formula & symmetry & case & method & remark & result & lab value \\
\hline
CuRh2Se4 & Fd-3m & at 20 GPa & r²SCAN & - & lattice constant a 9.840 Å; density 8.159 g/cm³; mean distance to the nearest neighbour 2.282 Å; shortest distance from Rh to its first shell of neighbours 2.402 Å; longest distance from Rh to its first shell of neighbours 2.402 Å; change in volume -13.00 % & CuRh2Se4 (cubic spinel, Fd-3m) at ambient pressure: a = 10.27 Å (ceramic, X-ray diffraction) \\
antiperovskite Ca3PbO & Pm-3m & - & HSEsol & - & calculated band gap 0.33 eV & - \\
BiSbSe2Te & - & nanosheet, +0.75% in-plane biaxial strain & rSCAN & - & electron affinity 4.77 eV & - \\
Al2PAs & Pmn21 & - & r²SCAN & doubtful & hole mass (harmonic mean over directions) 0.458 m_e & - \\
Pd2InSb & Pmn21 & - & r²SCAN & - & lattice constant a 3.937 Å; lattice constant b 6.134 Å; lattice constant c 6.478 Å; density 9.542 g/cm³; mean distance to the nearest neighbour 2.677 Å & - \\
CdZnSeTe & R3m & -1.2% biaxial strain in the (10-10) plane & GGA-PBE & - & volume 29.6 Å³/atom & - \\
NbPtTe4 & P2/m & - & PBE+D3(BJ) & - & density of states within about 0.2 eV of the Fermi level 0.645 states/eV per atom & - \\
MnP-type FeAs & Pnma & - & r²SCAN & - & largest spin moment on one atom 1.892 μB & ordered moment = 0.5 μB (orthorhombic MnP-type, powder, for Fe, 12 K, neutron diffraction) \\
beta-Sn3N4 & P63/m & starting from the P63/m structure & vdW-DF2 & doubtful: it includes the strain energy of another functional's geometry & energy of formation 0.45 eV/atom & - \\
CdZn2O3 & P63mc & - & PBE0@PBE & - & calculated band gap 2.32 eV & - \\
hcp Co & P63/mmc & - & GGA-PBEsol & - & density 9.490 g/cm³; mean distance to the nearest neighbour 2.434 Å; lattice constant a 2.452 Å; lattice constant c 3.961 Å; mean distance from the Co site to its 12 nearest neighbours 2.443 Å & density = 8.9 g/cm³ (α, hexagonal), a = 2.507, c = 4.069 Å (hexagonal) \\
Ag4TiS4 & I-42m & - & GGA-PBEsol & - & energy of formation -0.48 eV/atom & - \\